crystal & space group & functional & result & experiment \\
\hline
Sr$_{4}$Zn$_{8}$SnGeSi$_{6}$ & I$\bar{4}$2m, No. 121 & PET-OMAD-S (machine-learned potential) & Voigt–Reuss–Hill shear modulus 33.35 GPa; VRH Young's modulus 85.71 GPa; highest phonon frequency at q = 0 for the cell used in the calculation 354.2 1/cm; mixing energy relative to Sr$_{2}$Zn$_{4}$GeSi$_{3}$ and Sr$_{2}$Zn$_{4}$SnSi$_{3}$ in the P$\bar{4}$m2 structure 0.957 meV/atom; Poisson's ratio from the Hill-averaged bulk and shear moduli 0.285; aggregate compressional wave velocity V$_{P}$ 4.574 km/s & - \\
In$_{2}$SbAsS$_{6}$Se$_{2}$ & P1, No. 1 & PET-OMAD-S (machine-learned potential) & Voigt–Reuss–Hill shear modulus 8.81 GPa; VRH Young's modulus 22.06 GPa; highest phonon frequency at q = 0 for the cell used in the calculation 390.6 1/cm; mixing energy relative to InAsS$_{3}$Se and InSbS$_{3}$Se in the P1 structure 2.127 meV/atom; Poisson's ratio from the Hill-averaged bulk and shear moduli 0.252; aggregate compressional wave velocity V$_{P}$ 2.583 km/s & - \\
Mn$_{3}$CoFe$_{6}$Ni$_{6}$ & I4mm, No. 107 & MEAM (force field) & Voigt–Reuss–Hill shear modulus 60.13 GPa; VRH Young's modulus 161.8 GPa; highest phonon frequency at q = 0 for the cell used in the calculation 289.7 1/cm; mixing energy relative to Mn$_{2}$Fe$_{3}$Ni$_{3}$ and Co$_{2}$Fe$_{3}$Ni$_{3}$ in the P4mm structure -14.67 meV/atom; Poisson's ratio from the Hill-averaged bulk and shear moduli 0.345; aggregate compressional wave velocity V$_{P}$ 5.581 km/s & - \\
yttrium monoaluminate perovskite & - & r2SCAN & Voigt–Reuss–Hill shear modulus 125.4 GPa; VRH Young's modulus 313.6 GPa; Poisson's ratio from the Hill-averaged bulk and shear moduli 0.251; aggregate compressional wave velocity V$_{P}$ 8.394 km/s; aggregate shear-wave velocity V$_{S}$ 4.842 km/s; elastic-constant Debye temperature T$_{D}$ 738.5 K & longitudinal speed of sound = 8.13 km/s (at room temperature, from the elastic moduli and density), transverse speed of sound = 4.57 km/s (perovskite structure, polycrystal) \\
Ta$_{6}$Nb & C2/m, No. 12 & SevenNet-l3i5 (machine-learned potential) & Voigt–Reuss–Hill shear modulus 19.07 GPa; VRH Young's modulus 55.39 GPa; Poisson's ratio from the Hill-averaged bulk and shear moduli 0.452; aggregate compressional wave velocity V$_{P}$ 3.790 km/s; aggregate shear-wave velocity V$_{S}$ 1.118 km/s; elastic-constant Debye temperature T$_{D}$ 143.9 K & - \\
MnPdAl$_{2}$ & P4/mmm, No. 123 & PET-OMat-S (machine-learned potential) & Voigt–Reuss–Hill shear modulus 57.67 GPa; VRH Young's modulus 152.5 GPa; elastic stiffness constant C$_{11}$ 237.2 GPa; elastic stiffness constant C$_{12}$ 70.48 GPa; elastic stiffness constant C$_{13}$ 130.3 GPa; elastic stiffness constant C$_{33}$ 156.9 GPa & - \\
BaSnCuSe$_{3}$ & P2$_{1}$/m, No. 11 & MACE-MPA-0 (machine-learned potential) & Voigt–Reuss–Hill shear modulus 17.80 GPa; VRH Young's modulus 44.95 GPa; Poisson's ratio from the Hill-averaged bulk and shear moduli 0.263; aggregate compressional wave velocity V$_{P}$ 3.192 km/s; aggregate shear-wave velocity V$_{S}$ 1.810 km/s; elastic-constant Debye temperature T$_{D}$ 196.5 K & - \\
Li$_{2}$ZnSiSe$_{2}$Te$_{2}$ & C2, No. 5 & PBEsol & Voigt–Reuss–Hill shear modulus 14.02 GPa; VRH Young's modulus 37.22 GPa; Poisson's ratio from the Hill-averaged bulk and shear moduli 0.328; aggregate compressional wave velocity V$_{P}$ 3.547 km/s; aggregate shear-wave velocity V$_{S}$ 1.796 km/s; elastic-constant Debye temperature T$_{D}$ 205.4 K & - \\
Cs$_{2}$MgSnS$_{4}$ & I$\bar{4}$2m, No. 121 & MACE-MPA-0 (machine-learned potential) & Voigt–Reuss–Hill shear modulus 10.07 GPa; VRH Young's modulus 25.46 GPa; elastic stiffness constant C$_{11}$ 32.48 GPa; elastic stiffness constant C$_{12}$ 8.08 GPa; elastic stiffness constant C$_{13}$ 2.79 GPa; elastic stiffness constant C$_{33}$ 78.39 GPa & - \\
ScAsO$_{3}$ & R3m, No. 160 & SevenNet-0 (machine-learned potential) & Voigt–Reuss–Hill shear modulus 26.80 GPa; VRH Young's modulus 72.13 GPa; elastic stiffness constant C$_{11}$ 151.4 GPa; elastic stiffness constant C$_{12}$ 86.89 GPa; elastic stiffness constant C$_{13}$ 45.59 GPa; elastic stiffness constant C$_{33}$ 88.76 GPa & - \\
SrCa$_{2}$PSb & P4mm, No. 99 & PBEsol & Voigt–Reuss–Hill shear modulus 17.28 GPa; VRH Young's modulus 43.46 GPa; elastic stiffness constant C$_{11}$ 81.97 GPa; elastic stiffness constant C$_{12}$ 10.09 GPa; elastic stiffness constant C$_{13}$ 15.73 GPa; elastic stiffness constant C$_{33}$ 36.79 GPa & - \\
Fe$_{2}$NiPt$_{4}$In & Fmmm, No. 69 & MACE-MPA-0 (machine-learned potential) & Voigt–Reuss–Hill shear modulus 66.87 GPa; VRH Young's modulus 179.3 GPa; highest phonon frequency at q = 0 for the cell used in the calculation 210.2 1/cm; mixing energy relative to Fe$_{3}$Pt$_{4}$In and Ni$_{3}$Pt$_{4}$In in the Pmmm structure -25.54 meV/atom; Poisson's ratio from the Hill-averaged bulk and shear moduli 0.340; aggregate compressional wave velocity V$_{P}$ 4.318 km/s & - \\